DFT results

CaPdBi2O6 (R3), same cell size and shape as SrPdBi2O6 by PBEsol (remark: without LO-TO splitting) -> highest optical phonon frequency at Γ 588 1/cm
InGa5Se5S (Cm), at p = 1 GPa by rVV10 (remark: without LO-TO splitting) -> highest optical phonon frequency at Γ 308 1/cm
Cu2InBSe4 (I-4) by PBEsol -> cell volume per atom 20.1 Å³ per atom
xenotime-type GdAsO4 by PET-OMat-S (machine-learned potential) -> lowest optical-branch frequency at the BZ center (negative for an imaginary mode) 86.03 1/cm
Cs4ZnP2 (R-3m), (0001) biaxial strain, ε = +0.8% by PBEsol (remark: doubtful) -> average ε∞ 5.276, directionally averaged long-wavelength refractive index 2.297
Pt7Ni (Fm-3m), (001) biaxial strain, ε = -1% by PBEsol -> DOS within ~0.2 eV of EF 1.654 states/eV per atom, electron spin polarization in an energy window around EF -25.44 %, largest local magnetic moment (spin contribution) 0.894 μB, strain energy per atom 2.851 meV per atom, avg. in-plane stress (+ = tension) -3.277 GPa
SrCd2SnSi (I4mm) by HSE06 -> cell volume per atom 25.6 Å³ per atom
HfO2 (Pca21), -2% [010] uniaxial strain by r2SCAN -> computed minimum direct band gap 5.090 eV [measured: unstrained HfO2 (monoclinic, P21/c): smallest direct gap 5.61 eV (powder, 300 K, diffuse reflectance)]
Cs4TeSeS4 (Cm) by r2SCAN -> mean bond length at the Se site for 2-fold coordination 2.235 Å, mean bond length at the Te site for 2-fold coordination 2.409 Å
K2HgGeSe4 (I-42m) by PBEsol -> GH 11.05 GPa, Hill Young's modulus EH 28.59 GPa, C11 38.54 GPa, C12 13.90 GPa, C13 9.60 GPa
CrRu2Si (R-3m) by PBEsol -> maximum zone-centre phonon frequency ω_max of the modelled cell 334.1 1/cm, largest local magnetic moment (spin contribution) 2.076 μB
BiAsTe2S (P2/m), same cell size and shape as BiSbTe2S by HSE06+D3(BJ) -> computed bandgap 0.41 eV